orthorhombic HfSnS₄ (110) in No. 74, film thickness 7.7 Å
functional: PBE0@PBE
theoretical min. direct gap: 2.524 eV

monoclinic ordered Cd₀.₄Hg₀.₆Se₀.₄Te₀.₆ in No. 8
functional: MACE-MPA-0 (machine-learned potential)
remark: without LO-TO splitting
maximum zone-center phonon frequency (no LO-TO splitting): 159 cm-1

orthorhombic ordered Hf₀.₅Ti₁.₅N (010) in No. 38, film thickness 13.9 Å
functional: GGA-PBE
density of states within about 0.2 eV of the Fermi energy: 0.678 states/eV per atom

δ′-dititanium nitride (110), film thickness 5.8 Å
functional: GGA-PBE
WF: 3.25 eV

trigonal ordered Zr₀.₅Ti₀.₅S₁.₅Se₀.₅ in No. 156, iodine on the selenium site, 1/4 substitution
functional: r2SCAN+D3(BJ)
lattice parameter a: 3.592 Å
c-axis lattice parameter: 11.89 Å
average bond length at the dopant site (3 nearest neighbors): 2.842 Å
volumetric strain based on volume per atom: 2.277 %

orthorhombic TiIrSi₂ in No. 26, neutral missing silicon atom (next to 4 Ir, 2 Si and 3 Ti), pure-element reservoirs, 32-atom supercell
functional: PET-OMat-S (machine-learned potential)
formation energy: 0.28 eV

SiO2 in Pna21
functional: HSE06@PBE
theoretical largest eigenvalue gap in the neighborhood of the Fermi level: 7.430 eV
theoretical highest occupied to lowest unoccupied eigenvalue gap: 7.430 eV
measured: SiO2 (quartz, P3121): band gap = 9.0 eV (approximate)

GeSi3O8 in Immm, neutral Si vacancy (site 1 of 2), 36-atom cell
functional: revPBE+D3(BJ)
remark: doubtful: the moment doesn't fit the electron count, so bands are partly filled on this k-mesh
theoretical largest eigenvalue gap in the neighborhood of the Fermi level: 2.811 eV
theoretical highest occupied to lowest unoccupied eigenvalue gap: 0.000 eV

WC-type niobium mononitride (112̄0), film thickness 4.4 Å
functional: GGA-PBEsol
mean nearest-neighbor separation: 2.099 Å
separation of the film's two opposite outermost atomic planes: 2.754 Å
closest atom–atom distance: 2.055 Å

orthorhombic ordered Al₀.₇₅In₀.₂₅P₀.₂₅As₀.₅Sb₀.₂₅ in No. 38
functional: GGA-PBEsol
density of states within about 0.4 eV of the Fermi energy: 0.371 states/eV per atom
mixing enthalpy with respect to Cmmm In₄PAs₂Sb and Cmmm Al₄PAs₂Sb: 16.47 meV/atom

half-Heusler lithium zinc phosphide
functional: r²SCAN
longitudinal wave velocity of the polycrystalline aggregate: 6.293 km s⁻¹
transverse sound velocity v_t of the polycrystalline aggregate: 3.937 km s⁻¹
θ_D^el: 518.1 K

tellurium, slab cut parallel to the (0001) plane, t ≈ 12 Å, outermost Te atoms replaced with Se
functional: HSE03
remark: doubtful: this k-mesh is coarse for a metal
WF: 5.99 eV

orthorhombic Co₂NiSi₆ (100) in No. 71, film thickness 3.8 Å
functional: GGA-PBE
WF: 4.71 eV

cubic NaO₃I in No. 198
functional: MACE-MPA-0 (machine-learned potential)
formation energy: -1.11 eV per atom
measured: NaO3I (Pnma): formation enthalpy = -481.8 kJ/mol, or -0.9987 eV/atom (298.15 K, National Bureau of Standards evaluation of thermochemical measurements)

ZnN2O6 in Pa-3, In substituting for Zn, 1 in 4
functional: GGA-PBE
remark: doubtful: it includes the strain energy of another functional's geometry
substitution energy E_sub: 1.67 eV

wurtzite SiGe in P63mc
functional: GGA-PBE
bulk modulus K: 74 GPa